ScIn2N3 in Imm2 / SCAN0 / calculated smallest direct gap 3.002 eV
W-Co-Cu compound WCoCu in Imm2 / GGA-PBEsol / lowest optical phonon at the zone centre (negative if imaginary) 136.8 cm⁻¹
GaCu2BTe2Se2 in C2 / SCAN (remark: doubtful: it includes the strain energy of another functional's geometry) / energy of mixing from Cu2GaBSe4 and Cu2GaBTe4 in the I-4 structure 24.70 meV/atom
BaAu3 in R-3m / vdW-DF-cx (remark: doubtful) / mean Fermi velocity 7.204 10⁵ m/s
vanadium diphosphide (VP2) in C2/m / r²SCAN / lowest optical phonon at the zone centre (negative if imaginary) 223.9 cm⁻¹
Ti2HfS4Se2 in P-3m1 / LDA / volume 19.4 Å³/atom
B2PAs in P-4m2, (100) plane strained biaxially by +0.75% / HSE / lowest optical phonon at the zone centre (negative if imaginary) 261.6 cm⁻¹
cubic BaZrO3 in Pm-3m / vdW-DF3-opt1 / volume 14.7 Å³/atom; vs experiment: volume = 14.73 Å³/atom (diffraction)
AlB2-type MnB2 in P6/mmm / HISS / volume 8.5 Å³/atom; vs experiment: volume = 7.93 Å³/atom (diffraction)
Ga8PAs7 in R3m / LDA (remark: doubtful: it includes the strain energy of another functional's geometry) / formation energy -0.34 eV/atom
WMo2Cr in F-43m, -2.25% biaxial strain in the (001) plane / BEEF-vdW / lowest optical phonon at the zone centre (negative if imaginary) 175.2 cm⁻¹
Tl3NbO4 (thallium niobium oxide) in Imm2, pressurized to 4 GPa / GAM / mean electronic relative permittivity 5.648 / long-wavelength refractive index (mean over directions) 2.377
Zn7SeS5Te in Cm / Stillinger-Weber (force field) / bulk modulus 85 GPa
rubidium hexafluorotantalate(V) (RbTaF6) in Fm-3m, uniaxially strained by +2% along [001] / r2SCAN+D3(BJ)-ATM / mean electronic relative permittivity 1.652 / long-wavelength refractive index (mean over directions) 1.285 / birefringence (extraordinary less ordinary index) -0.002
Y6Co4NiPd in I4/mmm, +2.4% uniaxial strain along [100] / HSE / calculated band gap 0.00 eV
Sn5SeTe4 in C2/m / r²SCAN (remark: doubtful: differences from other cells or methods may come from unequal k-meshes, smearings or other settings) / highest zone-centre vibration of the computed cell 117.8 cm⁻¹
Y-Ag-Zn compound Y3AgZn2 in P4/mmm / GGA-PBEsol / phonon-limited resistivity at 300 K 61.0 μΩ cm
CsRbPdH2 (cesium rubidium palladium hydride) in R3m / HSEsol / calculated band gap 2.61 eV
Ca2AuMg in P4/mmm / PET-OMAD-S (machine-learned potential) / formation energy -0.37 eV/atom
CaPdNiP2 in I-4m2, +3.6% uniaxial strain along [001], other dimensions held / rSCAN / density of states within about 0.2 eV of the Fermi level 0.466 states/eV per atom
MgCd4Hg3S8 (magnesium cadmium mercury sulfide) in P3m1 / r²SCAN / lowest optical phonon at the zone centre (negative if imaginary) 16.42 cm⁻¹ / mean lattice thermal conductivity at 300 K 2.221 W/(m K) / lattice thermal conductivity across the c axis at 300 K 2.795 W/(m K) / lattice thermal conductivity along the c axis at 300 K 1.074 W/(m K) / mean lattice thermal conductivity at 300 K with a single isotope of each element 2.271 W/(m K)
Sc-Hf-Ti compound ScHf4Ti in Amm2 / r²SCAN (remark: without LO-TO splitting) / highest zone-center phonon frequency 230 cm-1
Al4Ga2N3As3 in Cm, ε = +1.6% along [100], all other strain components zero / GGA-PBEsol / density of states within about 0.4 eV of the Fermi level 0.099 states/eV per atom / energy relative to the unstrained cell 1.708 meV/atom / uniaxial stress, positive in tension 1.674 GPa
H2SeCl in P1, at 2 GPa / r2SCAN+D3(BJ) / volume 16.6 Å³/atom
Sc-Cu-Ag compound ScCuAg2 in P4mm / r²SCAN / calculated band gap 0.00 eV
CdGeAsSb in Cc, (100) plane strained biaxially by +1% / r²SCAN / energy relative to the unstrained cell 1.893 meV/atom / mean in-plane stress, positive in tension 1.059 GPa
WRh2Al in P4/mmm / GGA-PBEsol / resistivity times mean free path, ρλ (along c) 14.71 10⁻¹⁶ Ω m² / Poisson's ratio (Hill average) 0.261 / longitudinal speed of sound in a polycrystal 6.055 km/s / transverse speed of sound in a polycrystal 3.442 km/s / elastic Debye temperature 475.4 K
Ti3C2N in I4/mmm / SCAN (remark: doubtful: it includes the strain energy of another functional's geometry) / formation energy -1.39 eV/atom
PdPtAgGa in I4/mmm, +2% biaxial strain in the (001) plane / GGA-PBEsol / lowest optical phonon at the zone centre (negative if imaginary) 81.54 cm⁻¹
SrAgGe3 (strontium silver germanide) in I4mm / r²SCAN / volume 22.0 Å³/atom
ZrAlC2 (zirconium aluminum carbide) in P4/mmm / PET-OMAD-S (machine-learned potential) (remark: without LO-TO splitting) / highest zone-center phonon frequency 678 cm-1
RuGa2Al6 in P-62m / TM / volume 15.6 Å³/atom